Calculated properties

- Mg3PbTeSSe2 (space group Cm, #8): r2SCAN mean atomic volume 29.1 Å³ per atom
- K2TeI6 (space group Fm-3m): r2SCAN mean atomic volume 44.5 Å³ per atom
- InZnAgMn (space group P4mm, #99), uniaxial strain ε = -1.5% along [110]: r2SCAN mean atomic volume 16.8 Å³ per atom
- K2NiF4-type Ca2SiO4: PET-OMat-S (machine-learned potential) mean atomic volume 10.9 Å³ per atom; vs expt.: Ca2SiO4 (P21/c): volume = 12.36 Å³/atom (diffraction)